DFT results

Compound	Space group	Case	Theory	Remark	Volume [A^3/atom]	experiment
L12 Ni3Pt	Pm-3m	-	GGA-PBEsol	-	11.7	-
orthorhombic AlAsInSb	Pmm2, orthorhombic	uniaxial strain ε = +3.6% along [001]	MACE-MPA-0+D3(BJ) (machine-learned potential)	-	28.6	-
Dy2NiAl7	I41md	-	GGA-PBE	-	18.8	-
HfTiCoSi2	I-4m2	-	GGA-PBE	-	15.2	-
hexagonal Mo-Ru compound MoRu9	P-6m2, hexagonal	-	PET-MAD-S 1.6 (machine-learned potential)	-	13.7	-
tetragonal calcium iron niobium oxide (Ca2FeNbO6)	P4/mmm, tetragonal	-	GGA-PBEsol	-	11.6	-
Cu2ZnSnSe4	I-42m	-	GGA-PBE	-	24.0	volume 22.93 Å³/atom (diffraction)
ScGaN2	C2/m	-	DFT-LDA	-	10.1	-
trigonal Cd4SSe2Te	P3m1, trigonal	-	GGA-PBE	-	30.1	-
tetragonal La-Rh-Cd compound La2Rh2Cd	P4/mbm, tetragonal	-	GGA-PBEsol	-	22.4	-
rhombohedral C5Si4Ti	R3m, rhombohedral	biaxially strained by -2.4% in the (11-20) plane	MACE-MPA-0 (machine-learned potential)	-	10.8	-
monoclinic scandium indium nitride (ScInN2)	C2/m, monoclinic	biaxially strained by -1% in the (001) plane	PET-MAD-S 1.6 (machine-learned potential)	-	11.8	-
rhombohedral gallium lutetium oxide (GaLu3O6)	R3, rhombohedral	-	GGA-PBE	-	13.0	-
YNbO4	P2/c	-	AM05	-	12.1	YNbO4 (C2/c): volume 12.22 Å³/atom (diffraction)
hexagonal Br2MoP2W	P-6m2, hexagonal	-	PBE+D3(BJ)	-	17.6	-
cubic lead magnesium iron hydride (PbMgFeH6)	F-43m, cubic	-	GGA-PBE	-	9.5	-
monoclinic Ge11Si4Sn	Pm, monoclinic	-	r²SCAN	-	22.7	-
tetragonal strontium niobium titanium oxide (Sr2NbTiO6)	P4/mmm, tetragonal	P = 2 GPa	PET-MAD-S 1.6 (machine-learned potential)	-	12.5	-
BaSrTa2O6	P4/mmm	-	GGA-PBE	-	13.7	-
monoclinic S7SeSn4	Pm, monoclinic	-	DFT-LDA	-	21.9	-
tetragonal aluminum tantalum oxide (AlTaO4)	P-4m2, tetragonal	-	GGA-PBE	-	10.0	AlTaO4 (C2/m): volume 11.73 Å³/atom (diffraction)
NiO	Fm-3m	-	PBE+U	not the ground state	9.6	volume 9.08 Å³/atom (diffraction)
fluorite-type PtSn2	-	biaxially strained by -2.4% in the (001) plane	PET-OMat-S (machine-learned potential)	-	23.0	unstrained PtSn2 (Fm-3m): volume 22.19 Å³/atom (diffraction)
trigonal hafnium zirconium oxide (HfZr2O6)	P-3m1, trigonal	-	SevenNet-l3i5 (machine-learned potential)	-	11.2	-
cubic Rb2S	-	biaxially strained by -1% in the (001) plane	GGA-PBE	-	39.0	unstrained Rb2S (Fm-3m): volume 37.31 Å³/atom (diffraction)
monoclinic magnesium zinc chloride (MgZnCl4)	P2/m, monoclinic	-	PBEsol+D3	-	21.0	-
TaW	Cmmm	-2.25% uniaxial strain along [001]	GGA-PBE	-	16.9	-
triclinic sodium manganese oxide (NaMnO2)	P-1, triclinic	-	MACE-MPA-0 (machine-learned potential)	-	11.5	NaMnO2 (C2/m): volume 10.70 Å³/atom (diffraction)
SiTi	Fm-3m	-	GGA-PBEsol	-	16.0	-
tetragonal barium strontium molybdenum oxide (BaSrMo2O6)	P4/mmm, tetragonal	biaxially strained by -3.6% in the (001) plane	PET-OMat-S (machine-learned potential)	-	13.3	-
CsCl-type ITl	-	-	DFT-LDA	-	34.4	volume 36.99 Å³/atom (diffraction)
rock-salt AlSb	-	-	r²SCAN+D3(BJ)	-	23.0	AlSb (F-43m): volume 28.86 Å³/atom (diffraction)